{"compound": "CaGeSi", "space_group": "R-3m, #166", "method": "DFT-r2SCAN", "volume per atom [Å3/atom]": 23.1}
{"compound": "LiAcO2", "space_group": "Cmcm, #63", "method": "DFT-r2SCAN", "volume per atom [Å3/atom]": 13.6}
{"compound": "Rb3PbMg2F9", "space_group": "P-3m1", "method": "DFT-r2SCAN", "volume per atom [Å3/atom]": 15.7}
{"compound": "Sc6RhCu2", "space_group": "Immm", "method": "DFT-r2SCAN", "volume per atom [Å3/atom]": 19.5}
{"compound": "Sc2W2Si2C", "space_group": "C2/m, #12", "method": "DFT-r2SCAN", "volume per atom [Å3/atom]": 16.0}
{"compound": "V2SnC", "space_group": "R-3m, #166", "method": "DFT-r2SCAN", "volume per atom [Å3/atom]": 13.8}
{"compound": "Y3Co2In3", "space_group": "C2/m, #12", "method": "DFT-r2SCAN", "volume per atom [Å3/atom]": 22.8}
{"compound": "Cd2Pd3O8", "space_group": "R-3m", "method": "DFT-r2SCAN", "volume per atom [Å3/atom]": 12.5}
{"compound": "Ti3Ni2Si3", "space_group": "Cmcm, #63", "method": "DFT-r2SCAN", "volume per atom [Å3/atom]": 13.5}
{"compound": "CsAcSiSe4", "space_group": "P2_1/m, #11", "method": "r²SCAN+rVV10", "volume per atom [Å3/atom]": 32.0}
{"compound": "VMnIrGa", "space_group": "I-4m2, #119", "method": "DFT-r2SCAN", "volume per atom [Å3/atom]": 13.7}
{"compound": "Hf2MnCo", "space_group": "Fm-3m", "method": "DFT-r2SCAN", "volume per atom [Å3/atom]": 15.5}
{"compound": "Ca2Mg12Al7", "space_group": "P-3", "method": "DFT-r2SCAN", "volume per atom [Å3/atom]": 21.6}
{"compound": "HgH2S", "space_group": "C2/m", "method": "r²SCAN+rVV10", "volume per atom [Å3/atom]": 18.4}
{"compound": "C8H7BaNO5", "space_group": "P-1, #2", "method": "r²SCAN+rVV10", "volume per atom [Å3/atom]": 10.0, "expt.": "volume = 10.49 Å³/atom (295 K, diffraction)"}
{"compound": "Rb2Pt(CN)4", "space_group": "Imma, #74", "method": "DFT-r2SCAN", "volume per atom [Å3/atom]": 21.1, "expt.": "volume = 21.08 Å³/atom (diffraction)"}
{"compound": "BaRu2O6", "space_group": "Pbam", "method": "DFT-r2SCAN", "volume per atom [Å3/atom]": 12.9}
{"compound": "Pd4Zn3Al", "space_group": "I4/mmm, #139", "method": "DFT-r2SCAN", "volume per atom [Å3/atom]": 14.0}
{"compound": "K4CuNp3O12", "space_group": "I4/mmm, #139", "method": "r²SCAN+U", "volume per atom [Å3/atom]": 14.8}
{"compound": "CaF2", "space_group": "P-62m", "method": "DFT-r2SCAN", "volume per atom [Å3/atom]": 12.1, "expt.": "CaF2 (Fm-3m): volume = 13.50 Å³/atom (100 K, diffraction)"}
{"compound": "BaBi2F11", "space_group": "Ibam, #72", "method": "DFT-r2SCAN", "volume per atom [Å3/atom]": 18.6}
{"compound": "LaAu2Sn", "space_group": "Fm-3m, #225", "method": "DFT-r2SCAN", "volume per atom [Å3/atom]": 23.6}
{"compound": "VMoRh3", "space_group": "C2/c, #15", "method": "DFT-r2SCAN", "volume per atom [Å3/atom]": 14.0}
{"compound": "NaHg2InBr4", "space_group": "P1, #1", "method": "r²SCAN+rVV10", "volume per atom [Å3/atom]": 32.8}
{"compound": "Sc3CuN", "space_group": "Pm-3m", "method": "DFT-r2SCAN", "volume per atom [Å3/atom]": 16.6}
{"compound": "TlAcUO6", "space_group": "P-31c, #163", "method": "DFT-r2SCAN", "volume per atom [Å3/atom]": 16.8}
{"compound": "NbRh4Pt4", "space_group": "I4/mmm", "method": "DFT-r2SCAN", "volume per atom [Å3/atom]": 14.7}
{"compound": "NbHPo2", "space_group": "R3m, #160", "method": "r²SCAN+rVV10", "volume per atom [Å3/atom]": 22.0}
{"compound": "KCu2TeCl8", "space_group": "P-1, #2", "method": "r²SCAN+U+rVV10", "volume per atom [Å3/atom]": 26.2}
{"compound": "AgAu4Zn2Al", "space_group": "R-3m, #166", "method": "DFT-r2SCAN", "volume per atom [Å3/atom]": 16.2}
{"compound": "FrCoAmS3", "space_group": "Cmcm, #63", "method": "r²SCAN+rVV10", "volume per atom [Å3/atom]": 27.3}
{"compound": "Ba7Ru4O15Cl2", "space_group": "R-3m", "method": "DFT-r2SCAN", "volume per atom [Å3/atom]": 18.0, "expt.": "volume = 17.79 Å³/atom (diffraction)"}